First-principles data

r²SCAN+U+rVV10 predicts that Co2CsCl6 [C2/m] has a computed least direct gap of 0.78 eV.
HSE06 predicts that C10H10Br2Cu2N2 [P-1] has a computed least direct gap of 2.05 eV and a computed band gap with spin-orbit coupling of 2.02 eV.
HSE06 gives SnPb3Se4 [P4/mmm] a computed least direct gap of 0.14 eV and a computed band gap with spin-orbit coupling of 0.00 eV.
GW (G0W0@r²SCAN) predicts that chalcopyrite silver aluminum disulfide has a computed least direct gap of 3.44 eV, a quasiparticle weight at valence top of 0.78, a quasiparticle weight at conduction bottom of 0.81, a computed band gap with spin-orbit coupling of 3.43 eV and a computed least direct gap with spin-orbit coupling of 3.43 eV. Experimentally, it has a band gap of 3.13 eV (chalcopyrite) and a band gap of 3.19 eV (the energy of the direct band-edge exciton, at 300 K, by thermoreflectance spectroscopy, on a single crystal).
HSE06 predicts that Cr4GaCuSe8 [F-43m] has a computed least direct gap of 0.45 eV.
r²SCAN+rVV10 gives CsTlRhCl6 [P312] a computed least direct gap of 0.38 eV and a computed band gap with spin-orbit coupling of 0.31 eV.
HSE06 predicts that AgS2O7 [P-1] has a computed least direct gap of 1.98 eV.
r²SCAN+rVV10 gives C12H24HgI2O6 [C2/m] a computed least direct gap of 3.43 eV and a computed band gap with spin-orbit coupling of 3.20 eV.
HSE06 gives PdSrBaF6 [Aea2] a computed least direct gap of 4.04 eV and a computed band gap with spin-orbit coupling of 3.96 eV.
HSE06 predicts that InNaP2O7 [P21/c] has a computed least direct gap of 5.94 eV and a computed band gap with spin-orbit coupling of 5.94 eV.
r2SCAN predicts that GaBaLiAs2 [C2/m] has a computed least direct gap of 0.61 eV.
HSE06 gives CdSr2BaO4 [Cmcm] a computed least direct gap of 3.64 eV and a computed band gap with spin-orbit coupling of 3.64 eV.
HSE06 gives Ga2SrGe2O8 [P21/c] a computed least direct gap of 5.15 eV and a computed band gap with spin-orbit coupling of 5.15 eV.
HSE06 gives CsCdAsS3 [P21/c] a computed least direct gap of 3.63 eV and a computed band gap with spin-orbit coupling of 3.52 eV.
r²SCAN+rVV10 gives Tl3CeTe3 [P21/m] a computed least direct gap of 0.73 eV and a computed band gap with spin-orbit coupling of 0.60 eV.
HSE06 predicts that PuAgRbCl5 [C2/c] has a computed least direct gap of 3.50 eV.
HSE06 gives BeCaSbH [P3m1] a computed least direct gap of 2.50 eV, a computed band gap with spin-orbit coupling of 1.66 eV and a computed least direct gap with spin-orbit coupling of 2.28 eV.
HSE06 predicts that BiKGeS3 [P21/m] has a computed least direct gap of 1.78 eV, a computed band gap with spin-orbit coupling of 1.26 eV and a computed least direct gap with spin-orbit coupling of 1.51 eV.
HSE06 predicts that GaSbF6 [C2/m] has a computed least direct gap of 5.53 eV, a computed band gap with spin-orbit coupling of 4.94 eV and a computed least direct gap with spin-orbit coupling of 5.46 eV.
HSE06 predicts that KAg2IrCl6 [R-3] has a computed least direct gap of 3.68 eV, a computed band gap with spin-orbit coupling of 3.62 eV and a computed least direct gap with spin-orbit coupling of 3.62 eV.
GW (G0W0@r²SCAN) gives AlMg2AgS4 [I-42m] a computed least direct gap of 4.30 eV, a quasiparticle weight at valence top of 0.78, a quasiparticle weight at conduction bottom of 0.82, a computed band gap with spin-orbit coupling of 4.05 eV and a computed least direct gap with spin-orbit coupling of 4.29 eV.
HSE06 predicts that t-hafnium dioxide has a computed least direct gap of 6.45 eV, a computed band gap with spin-orbit coupling of 6.37 eV and a computed least direct gap with spin-orbit coupling of 6.44 eV. Measurements on HfO2 (monoclinic, P21/c) find a band gap of 5.7 eV. Measurements on HfO2 (phase not stated) find a smallest direct gap of 5.9 eV.
HSE06 predicts that ScCu3Se3 [R-3] has a computed least direct gap of 1.83 eV and a computed band gap with spin-orbit coupling of 1.60 eV.
HSE06 gives Am4Zr3O12 [P-1] a computed least direct gap of 2.95 eV.